compound; space group; case; experiment; method; remark; result
orthorhombic AsCdSe3Tl; Pmn21, #31; temperature: 300; -; Boltzmann equation in PET-MAD, on a structure that the potential relaxed and DFT didn't; -; "directionally averaged lattice contribution to the thermal conductivity at 300 K (MLFF + BTE) 0.27 W/m-K; κL along the highest-κL direction (BTE, MLIP, 300 K) 0.29 W/m-K; min. principal κL (300 K, BTE, MLIP) 0.22 W/m-K; κL anisotropy (max/min) at 300 K from the phonon BTE with an ML potential 1.33; mean phonon thermal conductivity κph at 300 K for isotopically pure material (Boltzmann transport, machine-learned force field) 0.27 W/m-K; mean frequency-normalised phonon linewidth at 300 K from MLIP-based Boltzmann transport 7.85 %"
cubic Ge6K7NaSi2; Pa-3, #205; temperature: 300; -; Boltzmann equation in PET-MAD, on a structure that the potential relaxed and DFT didn't; -; "directionally averaged lattice contribution to the thermal conductivity at 300 K (MLFF + BTE) 0.48 W/m-K; κL along the highest-κL direction (BTE, MLIP, 300 K) 0.48 W/m-K; min. principal κL (300 K, BTE, MLIP) 0.48 W/m-K; κL anisotropy (max/min) at 300 K from the phonon BTE with an ML potential 1.00; mean phonon thermal conductivity κph at 300 K for isotopically pure material (Boltzmann transport, machine-learned force field) 0.49 W/m-K; mean frequency-normalised phonon linewidth at 300 K from MLIP-based Boltzmann transport 3.67 %"
monoclinic BiLa2NO3TeTh2; Pm, #6; temperature: 300; -; Boltzmann equation in PET-MAD, on a structure that the potential relaxed and DFT didn't; -; "directionally averaged lattice contribution to the thermal conductivity at 300 K (MLFF + BTE) 6.15 W/m-K; κL along the highest-κL direction (BTE, MLIP, 300 K) 9.54 W/m-K; min. principal κL (300 K, BTE, MLIP) 2.19 W/m-K; κL anisotropy (max/min) at 300 K from the phonon BTE with an ML potential 4.35; mean phonon thermal conductivity κph at 300 K for isotopically pure material (Boltzmann transport, machine-learned force field) 6.20 W/m-K; mean frequency-normalised phonon linewidth at 300 K from MLIP-based Boltzmann transport 1.20 %"
chalcopyrite BeN2Si; I-42d, #122; temperature: 300; -; Boltzmann equation in PET-MAD, on a structure that the potential relaxed and DFT didn't; -; "directionally averaged lattice contribution to the thermal conductivity at 300 K (MLFF + BTE) 155.15 W/m-K; κL along the highest-κL direction (BTE, MLIP, 300 K) 166.51 W/m-K; min. principal κL (300 K, BTE, MLIP) 149.47 W/m-K; κL anisotropy (max/min) at 300 K from the phonon BTE with an ML potential 1.11; mean phonon thermal conductivity κph at 300 K for isotopically pure material (Boltzmann transport, machine-learned force field) 161.41 W/m-K; mean frequency-normalised phonon linewidth at 300 K from MLIP-based Boltzmann transport 0.17 %"
delta-Ga2O3; -; temperature: 300; Ga2O3 (β, C2/m): thermal conductivity 21 W/(m K); Boltzmann equation in PET-MAD, on a structure that the potential relaxed and DFT didn't; -; "directionally averaged lattice contribution to the thermal conductivity at 300 K (MLFF + BTE) 9.46 W/m-K; κL along the highest-κL direction (BTE, MLIP, 300 K) 9.46 W/m-K; min. principal κL (300 K, BTE, MLIP) 9.46 W/m-K; κL anisotropy (max/min) at 300 K from the phonon BTE with an ML potential 1.00; mean phonon thermal conductivity κph at 300 K for isotopically pure material (Boltzmann transport, machine-learned force field) 9.49 W/m-K; mean frequency-normalised phonon linewidth at 300 K from MLIP-based Boltzmann transport 2.50 %"
Li3Nb2Mo2Ru4GaGe3; Cm; temperature: 300; -; Boltzmann equation in PET-MAD, on a structure that the potential relaxed and DFT didn't; -; "directionally averaged lattice contribution to the thermal conductivity at 300 K (MLFF + BTE) 14.07 W/m-K; κL along the highest-κL direction (BTE, MLIP, 300 K) 15.50 W/m-K; min. principal κL (300 K, BTE, MLIP) 13.20 W/m-K; κL anisotropy (max/min) at 300 K from the phonon BTE with an ML potential 1.17; mean phonon thermal conductivity κph at 300 K for isotopically pure material (Boltzmann transport, machine-learned force field) 15.13 W/m-K; mean frequency-normalised phonon linewidth at 300 K from MLIP-based Boltzmann transport 0.43 %"
NbSbO5; Cc; temperature: 300; -; Boltzmann equation in PET-MAD, on a structure that the potential relaxed and DFT didn't; -; "directionally averaged lattice contribution to the thermal conductivity at 300 K (MLFF + BTE) 12.31 W/m-K; κL along the highest-κL direction (BTE, MLIP, 300 K) 15.69 W/m-K; min. principal κL (300 K, BTE, MLIP) 8.50 W/m-K; κL anisotropy (max/min) at 300 K from the phonon BTE with an ML potential 1.85; mean phonon thermal conductivity κph at 300 K for isotopically pure material (Boltzmann transport, machine-learned force field) 12.33 W/m-K; mean frequency-normalised phonon linewidth at 300 K from MLIP-based Boltzmann transport 1.40 %"
monoclinic AsK2LiO4; C2/m, #12; temperature: 300; -; Boltzmann equation in PET-MAD, on a structure that the potential relaxed and DFT didn't; -; "directionally averaged lattice contribution to the thermal conductivity at 300 K (MLFF + BTE) 1.33 W/m-K; κL along the highest-κL direction (BTE, MLIP, 300 K) 1.60 W/m-K; min. principal κL (300 K, BTE, MLIP) 1.02 W/m-K; κL anisotropy (max/min) at 300 K from the phonon BTE with an ML potential 1.56; mean phonon thermal conductivity κph at 300 K for isotopically pure material (Boltzmann transport, machine-learned force field) 1.33 W/m-K; mean frequency-normalised phonon linewidth at 300 K from MLIP-based Boltzmann transport 5.10 %"
Ni2SeClO3F; P212121; temperature: 300; -; Boltzmann equation in PET-OMat, on a structure that the potential relaxed and DFT didn't; -; "directionally averaged lattice contribution to the thermal conductivity at 300 K (MLFF + BTE) 1.65 W/m-K; κL along the highest-κL direction (BTE, MLIP, 300 K) 2.00 W/m-K; min. principal κL (300 K, BTE, MLIP) 1.24 W/m-K; κL anisotropy (max/min) at 300 K from the phonon BTE with an ML potential 1.61; mean phonon thermal conductivity κph at 300 K for isotopically pure material (Boltzmann transport, machine-learned force field) 1.65 W/m-K; mean frequency-normalised phonon linewidth at 300 K from MLIP-based Boltzmann transport 3.44 %"
hexagonal O3PdRa; P63cm, #185; temperature: 300; -; Boltzmann equation in PET-MAD, on a structure that the potential relaxed and DFT didn't; -; "directionally averaged lattice contribution to the thermal conductivity at 300 K (MLFF + BTE) 7.62 W/m-K; κL along the highest-κL direction (BTE, MLIP, 300 K) 19.09 W/m-K; min. principal κL (300 K, BTE, MLIP) 1.89 W/m-K; κL anisotropy (max/min) at 300 K from the phonon BTE with an ML potential 10.12; mean phonon thermal conductivity κph at 300 K for isotopically pure material (Boltzmann transport, machine-learned force field) 8.09 W/m-K; mean frequency-normalised phonon linewidth at 300 K from MLIP-based Boltzmann transport 1.66 %"
MgVF4; Pnma; temperature: 300; -; Boltzmann equation in PET-OMat, on a structure that the potential relaxed and DFT didn't; -; "directionally averaged lattice contribution to the thermal conductivity at 300 K (MLFF + BTE) 8.59 W/m-K; κL along the highest-κL direction (BTE, MLIP, 300 K) 14.98 W/m-K; min. principal κL (300 K, BTE, MLIP) 5.22 W/m-K; κL anisotropy (max/min) at 300 K from the phonon BTE with an ML potential 2.87; mean phonon thermal conductivity κph at 300 K for isotopically pure material (Boltzmann transport, machine-learned force field) 8.62 W/m-K; mean frequency-normalised phonon linewidth at 300 K from MLIP-based Boltzmann transport 1.60 %"
RbMg4As3; P4/mmm; temperature: 300; -; Boltzmann equation in PET-MAD, on a structure that the potential relaxed and DFT didn't; -; "directionally averaged lattice contribution to the thermal conductivity at 300 K (MLFF + BTE) 2.48 W/m-K; κL along the highest-κL direction (BTE, MLIP, 300 K) 3.33 W/m-K; min. principal κL (300 K, BTE, MLIP) 0.78 W/m-K; κL anisotropy (max/min) at 300 K from the phonon BTE with an ML potential 4.28; mean phonon thermal conductivity κph at 300 K for isotopically pure material (Boltzmann transport, machine-learned force field) 2.55 W/m-K; mean frequency-normalised phonon linewidth at 300 K from MLIP-based Boltzmann transport 2.27 %"
AgFeO2; R-3m; temperature: 300; -; Boltzmann equation in PET-OMat, on a structure that the potential relaxed and DFT didn't; -; "directionally averaged lattice contribution to the thermal conductivity at 300 K (MLFF + BTE) 19.06 W/m-K; κL along the highest-κL direction (BTE, MLIP, 300 K) 25.07 W/m-K; min. principal κL (300 K, BTE, MLIP) 16.06 W/m-K; κL anisotropy (max/min) at 300 K from the phonon BTE with an ML potential 1.56; mean phonon thermal conductivity κph at 300 K for isotopically pure material (Boltzmann transport, machine-learned force field) 19.26 W/m-K; mean frequency-normalised phonon linewidth at 300 K from MLIP-based Boltzmann transport 1.69 %"
tetragonal AlLiO2; P-4m2, #115; temperature: 300, grain: 20; AlLiO2 (P41212): thermal conductivity 13.5 W/(m K) (300 K, experimental value quoted from Ortiz et al.); Boltzmann equation in PET-MAD, on a structure that the potential relaxed and DFT didn't; -; "directionally averaged lattice contribution to the thermal conductivity at 300 K (MLFF + BTE) 84.41 W/m-K; κL along the highest-κL direction (BTE, MLIP, 300 K) 108.53 W/m-K; min. principal κL (300 K, BTE, MLIP) 36.17 W/m-K; κL anisotropy (max/min) at 300 K from the phonon BTE with an ML potential 3.00; mean phonon thermal conductivity κph at 300 K for isotopically pure material (Boltzmann transport, machine-learned force field) 86.47 W/m-K; mean frequency-normalised phonon linewidth at 300 K from MLIP-based Boltzmann transport 0.41 %"
rhombohedral Hg3K2NiO6; R-3, #148; temperature: 300; -; Boltzmann equation in PET-MAD, on a structure that the potential relaxed and DFT didn't; -; "directionally averaged lattice contribution to the thermal conductivity at 300 K (MLFF + BTE) 2.04 W/m-K; κL along the highest-κL direction (BTE, MLIP, 300 K) 3.37 W/m-K; min. principal κL (300 K, BTE, MLIP) 1.38 W/m-K; κL anisotropy (max/min) at 300 K from the phonon BTE with an ML potential 2.45; mean phonon thermal conductivity κph at 300 K for isotopically pure material (Boltzmann transport, machine-learned force field) 2.06 W/m-K; mean frequency-normalised phonon linewidth at 300 K from MLIP-based Boltzmann transport 2.69 %"
cubic Co2MgO4; Fd-3m, #227; temperature: 300; -; Boltzmann equation in PET-MAD, on a structure that the potential relaxed and DFT didn't; -; "directionally averaged lattice contribution to the thermal conductivity at 300 K (MLFF + BTE) 73.74 W/m-K; κL along the highest-κL direction (BTE, MLIP, 300 K) 73.74 W/m-K; min. principal κL (300 K, BTE, MLIP) 73.74 W/m-K; κL anisotropy (max/min) at 300 K from the phonon BTE with an ML potential 1.00; mean phonon thermal conductivity κph at 300 K for isotopically pure material (Boltzmann transport, machine-learned force field) 74.63 W/m-K; mean frequency-normalised phonon linewidth at 300 K from MLIP-based Boltzmann transport 0.39 %"
rhombohedral Mg4O5V; R-3m, #166; temperature: 300; -; Boltzmann equation in PET-OMat, on a structure that the potential relaxed and DFT didn't; without scattering by spins; "directionally averaged lattice contribution to the thermal conductivity at 300 K (MLFF + BTE) 20.21 W/m-K; κL along the highest-κL direction (BTE, MLIP, 300 K) 22.59 W/m-K; min. principal κL (300 K, BTE, MLIP) 15.44 W/m-K; κL anisotropy (max/min) at 300 K from the phonon BTE with an ML potential 1.46; mean phonon thermal conductivity κph at 300 K for isotopically pure material (Boltzmann transport, machine-learned force field) 21.48 W/m-K; lattice contribution to the a-axis thermal conductivity at 300 K (MLFF + BTE) 22.59 W/m-K"
cubic Al2MnO4; Fd-3m, #227; temperature: 300; -; Boltzmann equation in PET-OMat, on a structure that the potential relaxed and DFT didn't; -; "directionally averaged lattice contribution to the thermal conductivity at 300 K (MLFF + BTE) 13.06 W/m-K; κL along the highest-κL direction (BTE, MLIP, 300 K) 13.06 W/m-K; min. principal κL (300 K, BTE, MLIP) 13.06 W/m-K; κL anisotropy (max/min) at 300 K from the phonon BTE with an ML potential 1.00; mean phonon thermal conductivity κph at 300 K for isotopically pure material (Boltzmann transport, machine-learned force field) 13.06 W/m-K; mean frequency-normalised phonon linewidth at 300 K from MLIP-based Boltzmann transport 1.60 %"
NaCaI3; R3c; temperature: 300; -; Boltzmann equation in PET-MAD, on a structure that the potential relaxed and DFT didn't; -; "directionally averaged lattice contribution to the thermal conductivity at 300 K (MLFF + BTE) 0.83 W/m-K; κL along the highest-κL direction (BTE, MLIP, 300 K) 1.00 W/m-K; min. principal κL (300 K, BTE, MLIP) 0.75 W/m-K; κL anisotropy (max/min) at 300 K from the phonon BTE with an ML potential 1.33; mean phonon thermal conductivity κph at 300 K for isotopically pure material (Boltzmann transport, machine-learned force field) 0.83 W/m-K; mean frequency-normalised phonon linewidth at 300 K from MLIP-based Boltzmann transport 6.30 %"
orthorhombic CuNa2O2; Immm, #71; temperature: 300; -; Boltzmann equation in PET-OMat, on a structure that the potential relaxed and DFT didn't; without scattering by spins; "directionally averaged lattice contribution to the thermal conductivity at 300 K (MLFF + BTE) 10.07 W/m-K; κL along the highest-κL direction (BTE, MLIP, 300 K) 17.30 W/m-K; min. principal κL (300 K, BTE, MLIP) 6.21 W/m-K; κL anisotropy (max/min) at 300 K from the phonon BTE with an ML potential 2.79; mean phonon thermal conductivity κph at 300 K for isotopically pure material (Boltzmann transport, machine-learned force field) 10.11 W/m-K; lattice contribution to the a-axis thermal conductivity at 300 K (MLFF + BTE) 6.69 W/m-K"
orthorhombic Na2NiO2; Pnnm, #58; temperature: 300; -; Boltzmann equation in PET-MAD, on a structure that the potential relaxed and DFT didn't; -; "directionally averaged lattice contribution to the thermal conductivity at 300 K (MLFF + BTE) 5.86 W/m-K; κL along the highest-κL direction (BTE, MLIP, 300 K) 12.27 W/m-K; min. principal κL (300 K, BTE, MLIP) 2.44 W/m-K; κL anisotropy (max/min) at 300 K from the phonon BTE with an ML potential 5.04; mean phonon thermal conductivity κph at 300 K for isotopically pure material (Boltzmann transport, machine-learned force field) 5.91 W/m-K; mean frequency-normalised phonon linewidth at 300 K from MLIP-based Boltzmann transport 3.07 %"
orthorhombic Mg2NiO3; Immm, #71; temperature: 300, grain: 20; -; Boltzmann equation in PET-OMat, on a structure that the potential relaxed and DFT didn't; -; "directionally averaged lattice contribution to the thermal conductivity at 300 K (MLFF + BTE) 24.82 W/m-K; κL along the highest-κL direction (BTE, MLIP, 300 K) 26.65 W/m-K; min. principal κL (300 K, BTE, MLIP) 22.55 W/m-K; κL anisotropy (max/min) at 300 K from the phonon BTE with an ML potential 1.18; mean phonon thermal conductivity κph at 300 K for isotopically pure material (Boltzmann transport, machine-learned force field) 25.85 W/m-K; mean frequency-normalised phonon linewidth at 300 K from MLIP-based Boltzmann transport 1.22 %"
Ga3Al5O12; Pm; temperature: 300; -; Boltzmann equation in PET-MAD, on a structure that the potential relaxed and DFT didn't; -; "directionally averaged lattice contribution to the thermal conductivity at 300 K (MLFF + BTE) 19.69 W/m-K; κL along the highest-κL direction (BTE, MLIP, 300 K) 28.56 W/m-K; min. principal κL (300 K, BTE, MLIP) 13.07 W/m-K; κL anisotropy (max/min) at 300 K from the phonon BTE with an ML potential 2.18; mean phonon thermal conductivity κph at 300 K for isotopically pure material (Boltzmann transport, machine-learned force field) 19.92 W/m-K; mean frequency-normalised phonon linewidth at 300 K from MLIP-based Boltzmann transport 0.89 %"
rhombohedral GaSeSi; R-3m, #166; temperature: 300; -; Boltzmann equation in PET-MAD, on a structure that the potential relaxed and DFT didn't; -; "directionally averaged lattice contribution to the thermal conductivity at 300 K (MLFF + BTE) 31.08 W/m-K; mean phonon thermal conductivity κph at 300 K for isotopically pure material (Boltzmann transport, machine-learned force field) 33.77 W/m-K; mean frequency-normalised phonon linewidth at 300 K from MLIP-based Boltzmann transport 0.60 %; wave-like tunneling fraction of κL at 300 K from the Boltzmann transport equation with a machine learning potential 0.18 %; Γ_4ph/Γ_total of heat-carrying modes (300 K, BTE, ML potential) 9.5 %; phonon mean-free-path at a normalised accumulated thermal conductivity of 0.5 at 300 K (Peierls–Boltzmann equation, ML interatomic potential) 234.1 nm"
tetragonal BiNSe2Th; P4/nmm, #129; temperature: 300; -; Boltzmann equation in PET-MAD, on a structure that the potential relaxed and DFT didn't; -; "directionally averaged lattice contribution to the thermal conductivity at 300 K (MLFF + BTE) 3.47 W/m-K; κL along the highest-κL direction (BTE, MLIP, 300 K) 4.92 W/m-K; min. principal κL (300 K, BTE, MLIP) 0.57 W/m-K; κL anisotropy (max/min) at 300 K from the phonon BTE with an ML potential 8.64; mean phonon thermal conductivity κph at 300 K for isotopically pure material (Boltzmann transport, machine-learned force field) 3.50 W/m-K; mean frequency-normalised phonon linewidth at 300 K from MLIP-based Boltzmann transport 3.19 %"
rhombohedral Be8HfPt2; R3m, #160; temperature: 300; -; Boltzmann equation in PET-MAD, on a structure that the potential relaxed and DFT didn't; -; "directionally averaged lattice contribution to the thermal conductivity at 300 K (MLFF + BTE) 5.30 W/m-K; κL along the highest-κL direction (BTE, MLIP, 300 K) 5.47 W/m-K; min. principal κL (300 K, BTE, MLIP) 4.95 W/m-K; κL anisotropy (max/min) at 300 K from the phonon BTE with an ML potential 1.10; mean phonon thermal conductivity κph at 300 K for isotopically pure material (Boltzmann transport, machine-learned force field) 5.31 W/m-K; mean frequency-normalised phonon linewidth at 300 K from MLIP-based Boltzmann transport 2.02 %"
tetragonal BeF4OW; P4/n, #85; temperature: 300; -; Boltzmann equation in PET-OMat, on a structure that the potential relaxed and DFT didn't; -; "directionally averaged lattice contribution to the thermal conductivity at 300 K (MLFF + BTE) 4.39 W/m-K; κL along the highest-κL direction (BTE, MLIP, 300 K) 5.58 W/m-K; min. principal κL (300 K, BTE, MLIP) 3.79 W/m-K; κL anisotropy (max/min) at 300 K from the phonon BTE with an ML potential 1.47; mean phonon thermal conductivity κph at 300 K for isotopically pure material (Boltzmann transport, machine-learned force field) 4.40 W/m-K; mean frequency-normalised phonon linewidth at 300 K from MLIP-based Boltzmann transport 2.33 %"
trigonal CN4Th2; P-3m1, #164; temperature: 300; -; Boltzmann equation in PET-MAD, on a structure that the potential relaxed and DFT didn't; -; "directionally averaged lattice contribution to the thermal conductivity at 300 K (MLFF + BTE) 6.39 W/m-K; κL along the highest-κL direction (BTE, MLIP, 300 K) 7.44 W/m-K; min. principal κL (300 K, BTE, MLIP) 4.28 W/m-K; κL anisotropy (max/min) at 300 K from the phonon BTE with an ML potential 1.74; mean phonon thermal conductivity κph at 300 K for isotopically pure material (Boltzmann transport, machine-learned force field) 6.39 W/m-K; mean frequency-normalised phonon linewidth at 300 K from MLIP-based Boltzmann transport 3.55 %"
ZnSnN2; P-4m2; temperature: 300, grain: 20; -; Boltzmann equation in PET-MAD, on a structure that the potential relaxed and DFT didn't; -; "directionally averaged lattice contribution to the thermal conductivity at 300 K (MLFF + BTE) 62.27 W/m-K; κL along the highest-κL direction (BTE, MLIP, 300 K) 66.19 W/m-K; min. principal κL (300 K, BTE, MLIP) 54.44 W/m-K; κL anisotropy (max/min) at 300 K from the phonon BTE with an ML potential 1.22; mean phonon thermal conductivity κph at 300 K for isotopically pure material (Boltzmann transport, machine-learned force field) 74.21 W/m-K; mean frequency-normalised phonon linewidth at 300 K from MLIP-based Boltzmann transport 0.40 %"
hexagonal KNbO2; P63/mmc, #194; temperature: 300; -; Boltzmann equation in PET-MAD, on a structure that the potential relaxed and DFT didn't; -; "directionally averaged lattice contribution to the thermal conductivity at 300 K (MLFF + BTE) 28.76 W/m-K; κL along the highest-κL direction (BTE, MLIP, 300 K) 38.44 W/m-K; min. principal κL (300 K, BTE, MLIP) 9.39 W/m-K; κL anisotropy (max/min) at 300 K from the phonon BTE with an ML potential 4.09; mean phonon thermal conductivity κph at 300 K for isotopically pure material (Boltzmann transport, machine-learned force field) 29.43 W/m-K; mean frequency-normalised phonon linewidth at 300 K from MLIP-based Boltzmann transport 0.56 %"
orthorhombic F3MgO3SnV; Pmn21, #31; temperature: 300; -; Boltzmann equation in PET-OMat, on a structure that the potential relaxed and DFT didn't; -; "directionally averaged lattice contribution to the thermal conductivity at 300 K (MLFF + BTE) 8.51 W/m-K; κL along the highest-κL direction (BTE, MLIP, 300 K) 13.34 W/m-K; min. principal κL (300 K, BTE, MLIP) 4.49 W/m-K; κL anisotropy (max/min) at 300 K from the phonon BTE with an ML potential 2.97; mean phonon thermal conductivity κph at 300 K for isotopically pure material (Boltzmann transport, machine-learned force field) 8.60 W/m-K; mean frequency-normalised phonon linewidth at 300 K from MLIP-based Boltzmann transport 1.62 %"
Ni2O3H2Cl; Pnma; temperature: 300; -; Boltzmann equation in PET-OMat, on a structure that the potential relaxed and DFT didn't; -; "directionally averaged lattice contribution to the thermal conductivity at 300 K (MLFF + BTE) 3.72 W/m-K; κL along the highest-κL direction (BTE, MLIP, 300 K) 4.27 W/m-K; min. principal κL (300 K, BTE, MLIP) 3.30 W/m-K; κL anisotropy (max/min) at 300 K from the phonon BTE with an ML potential 1.29; mean phonon thermal conductivity κph at 300 K for isotopically pure material (Boltzmann transport, machine-learned force field) 3.75 W/m-K; mean frequency-normalised phonon linewidth at 300 K from MLIP-based Boltzmann transport 3.71 %"